First-principles data

We ran HSE06+D3 on Hf4SnS5Se5 (P3m1) and found that its calculated E_gap is 0.9 eV.
We ran hybrid DFT (HSE06) on Mn3GaVSe8 (R3m) (remark: doubtful) and found that its calculated E_gap is 0.0 eV.
When RuCu5Al4 (P3m1) is calculated with HISS, the calculated E_gap is 0.0 eV.
When Sn7C7Si2 (P3m1) is calculated with DFT (r2SCAN), the calculated E_gap is 0.0 eV.
We ran hybrid DFT (HSE06) on Ba5ZnCd5 (Amm2) (-1% biaxial strain in the (001) plane) and found that its calculated E_gap is 0.0 eV.
When Y2Ni3SnGe4 (P-4m2) (on the lattice of Y2Ni3AlGe4) is calculated with BEEF-vdW, the calculated E_gap is 0.0 eV.
When Ba2Mo3O8 (C2/m) is calculated with PBEsol+DMFT, the calculated E_gap is 0.0 eV.
When Tl2Al2Se3S (Pm) is calculated with TPSSh, the calculated E_gap is 2.5 eV.
We ran HSE06@PBE on Na4HgP2 (R-3m) (+1.5% uniaxial strain along [0001], other dimensions held) and found that its calculated E_gap is 1.5 eV.
We ran DFT (PBEsol) on MgCu3S2Se2 (R3m) and found that its calculated E_gap is 0.0 eV.
We ran TPSS on Ta2Se3 (P21/m) (+1% uniaxial strain along [100]) and found that its calculated E_gap is 0.0 eV.
We ran DFT (r2SCAN) on K2FeRuO6 (R3m) (-1.5% uniaxial strain along [0001], other dimensions held) and found that its calculated E_gap is 0.0 eV.
When C4H9NO2Se (P-1) (-0.5% uniaxial strain along [010]) is calculated with DD-r2SCANH, the calculated E_gap is 6.8 eV.
When delta-GaSe (P63mc) (+2.4% uniaxial strain along [1-100]) is calculated with PBE0, the calculated E_gap is 2.2 eV. Measurements on GaSe (P63mc) find a band gap of 3.5 eV (film, 1 layer, 77 K, scanning tunnelling spectroscopy).
We ran hybrid DFT (HSE06) on CaAl2S4 (I4/m) and found that its calculated E_gap is 4.6 eV. Measurements on CaAl2S4 (Fddd) find an optical gap of 4.83 eV (at 13 K, by optical absorption, on a single crystal).
When Cd3BeS2Te2 (Pm) (-1.5% biaxial strain in the (001) plane) is calculated with LC-ωPBE, the calculated E_gap is 6.1 eV.
When C8H8ClNO6 (P-1) (at 2 GPa) is calculated with HSEsol, the calculated E_gap is 3.4 eV.
When BiCsSe2 (R-3m) is calculated with hybrid DFT (HSE06), the calculated E_gap is 1.6 eV.
We ran hybrid DFT (HSE06) on Ti4NiRh (P4/mmm) (-3% biaxial strain in the (001) plane) and found that its calculated E_gap is 0.0 eV.
We ran B3PW91 on Ca4H6BrCl (C2/m) (+3% uniaxial strain along [010]) and found that its calculated E_gap is 3.1 eV.
When Pb2TiO4 (I4/mmm) (on the lattice of Ca2TiO4) is calculated with HSE03, the calculated E_gap is 1.8 eV.
We ran hybrid DFT (HSE06) on TiP (I41md) and found that its calculated E_gap is 0.0 eV.
When GeBi2Se2Te2 (R-3m) is calculated with hybrid DFT (HSE06), the calculated E_gap is 0.0 eV.
We ran DFT (r2SCAN) on In5GaP2As4 (P4mm) and found that its calculated E_gap is 0.0 eV.